boron subphosphide (B6P) (R-3m, rhombohedral), r²SCAN-relaxed geometry; r2SCANh; calculated energy gap 3.2 eV [experimental value: band gap 3.3 eV (boron carbide type, 300 K, indirect, E perpendicular to c, optical absorption)]
CsYZnSe3 (Cmcm); r2SCAN0; calculated energy gap 4.1 eV [experimental value: band gap 2.29 eV ((001) face, optical)]
spessartine garnet Mn3Al2Si3O12; BLYP; calculated energy gap 2.3 eV
NaSi3BO8 (P-1, triclinic); hybrid DFT (HSE06); calculated energy gap 7.1 eV
RbSb (P212121); MS2; calculated energy gap 0.8 eV [experimental value: band gap 0.88 eV]
cubic thallium(III) oxide; B3LYP; calculated energy gap 0.4 eV [experimental value: band gap 1.6 eV (avicennite)]
β-PbO2 (P42/mnm); r2SCAN+D3; calculated energy gap 0.0 eV [experimental value: optical gap 1.7 eV (β)]
cubic cobalt diselenide (Pa-3, cubic); PBE0; calculated energy gap 0.4 eV [experimental value: band gap 0 eV (a metal, no gap)]
Li2In2GeS6 (Cc, monoclinic), r²SCAN-relaxed geometry; G0W0 from r2SCAN, plus r2SCAN's shift by spin-orbit coupling; calculated energy gap 3.8 eV [experimental value: band gap 3.45 eV (powder)]
alpha-tin monosulfide (Pnma, orthorhombic); r2SCANh; calculated energy gap 1.6 eV [experimental value: band gap 1.15 eV (orthorhombic layered, 80 K, optical absorption)]
barium manganese fluoride (BaMnF4) (Cmc21, orthorhombic); revPBE+D3; calculated energy gap 3.0 eV
Cr (Im-3m); hybrid DFT (HSE06); calculated energy gap 0.0 eV [experimental value: band gap 0 eV (a metal, no gap)]